Calculated properties

tetragonal Cr1 F6 K1 Ti1 (space group P4mm, no. 99); r²SCAN+U; density: 3.05 g cm⁻³; E_compound − E_competing phases: 30 meV per atom
trigonal K2 Sb2 Sn1 Te6 (space group P-31m, no. 162); r2SCAN; volume per atom: 37.6 Å³ per atom
monoclinic Ir1 Na1 O8 S2 (space group C2/m, no. 12); r2SCAN; volume per atom: 12.2 Å³ per atom
hexagonal Mn1 Si1 Ti1 (space group P-62m, no. 189); r2SCAN; volume per atom: 14.3 Å³ per atom
perovskite MnVO3 (space group Pnma); r²SCAN+U; total magnetic moment per atom: 0.00 μB per atom
NaH2F3 (space group P21/m); PBE; total magnetic moment per atom: 0.00 μB per atom
triclinic Cu1 F6 Ni1 (space group P-1, no. 2); r²SCAN+U; Li insertion capacity: 56 mAh/g; average lithium insertion voltage: 6.08 V
MoCr2Co2Be18 (space group Fd-3m), no spin; r2SCAN; volume per atom: 9.0 Å³ per atom
orthorhombic Hf1 K2 S3 (space group Cmc21, no. 36); r2SCAN; total magnetic moment per atom: 0.00 μB per atom
rhombohedral Cd4 K1 Sb3 (space group R-3m, no. 166); r²SCAN+rVV10; bulk modulus B0: 33 GPa
tetragonal Ge3 Ni2 Ta5 (space group P4/mbm, no. 127); r2SCAN; total magnetic moment per atom: 0.00 μB per atom
tetragonal Fe2 Ni2 Pt1 (space group P4/m, no. 83); PBE; total magnetic moment per atom: 1.47 μB per atom
ScNbRu2 (space group Fm-3m); PBE; volume per atom: 16.1 Å³ per atom
rhombohedral Mn1 Te3 Zr1 (space group R-3, no. 148); r2SCAN; magnetisation μ_0M computed with the r²SCAN functional: 0.00 T
tetragonal Ca1 Mn2 Sb2 (space group I4/mmm, no. 139); r²SCAN+rVV10; largest local moment: 4.04 Bohr magnetons; magnetisation μ0M: 0.00 T; energy of the lowest non-ferromagnetic order relative to the ferromagnetic state: -278 meV per magnetic atom; vs observed: Ca1 Mn2 Sb2 (P-3m1): ordered moment = 3.46 μB (for Mn, neutron diffraction)
triclinic Ba1 Bi1 F6 (space group P-1, no. 2); r²SCAN+rVV10; computed bandgap energy: 1.62 eV
VFe3 (space group Immm); r2SCAN; formation energy: -0.12 eV/atom
orthorhombic Cu1 Mn2 Te4 Tl1 (space group Cmcm, no. 63); r²SCAN+rVV10; formation energy: -0.31 eV/atom
Li2SnO3 (space group C2/c); r²SCAN+U; density: 5.15 g cm⁻³; vs observed: Li2SnO3 (β, C2/c): density = 4.98 g/cm³ (single crystal, X-ray density, X-ray diffraction)
monoclinic F1 H1 O1 Zn1 (space group P21, no. 4); r2SCAN; density: 4.22 g cm⁻³; E_compound − E_competing phases: 75 meV per atom; atomization energy per atom: 3.62 eV/atom
orthorhombic Ga1 Lu1 O3 (space group Pnma, no. 62); r2SCAN; density: 8.21 g cm⁻³; E_compound − E_competing phases: 21 meV per atom; atomization energy per atom: 6.12 eV/atom; vs observed: Ga1 Lu1 O3 (phase not stated): density = 8.8 g/cm³
orthorhombic Ag2 Gd1 Pd5 (space group Immm, no. 71); r2SCAN; volume per atom: 16.7 Å³ per atom
hexagonal Bi1 Li1 Yb1 (space group P63mc, no. 186); r²SCAN+rVV10; total magnetic moment per atom: 0.00 μB per atom
BaMnO(BO3) (space group Pnma); r²SCAN+U+rVV10 (remark: the magnetic order is undecided); total magnetic moment per atom: 0.57 μB per atom
orthorhombic B2 Cs1 Nb1 O6 (space group Pmn21, no. 31); PBE; formation energy: -2.52 eV/atom
monoclinic Ac1 O6 Os1 Sr2 (space group P21/c, no. 14); r2SCAN; total magnetic moment per atom: 0.00 μB per atom
monoclinic Co1 Mn1 Si2 (space group P21, no. 4); r2SCAN; total magnetic moment per atom: 0.51 μB per atom
K2BiAs (space group P212121); r²SCAN+rVV10; volume per atom: 35.2 Å³ per atom
trigonal Hf1 N2 Zn1 (space group P3m1, no. 156); r²SCAN+rVV10; K0: 205 GPa; modulus of rigidity: 93 GPa; tensile modulus: 242 GPa
hexagonal Cl1 F3 Ti1 (space group P63/m, no. 176); r²SCAN+rVV10; modulus of rigidity: 19 GPa; tensile modulus: 45 GPa
monoclinic B2 S2 Se1 (space group Cm, no. 8); r²SCAN+rVV10; formation energy: -0.37 eV/atom
LiMn2F6 (space group C2/c); r2SCAN; total magnetic moment per atom: 0.00 μB per atom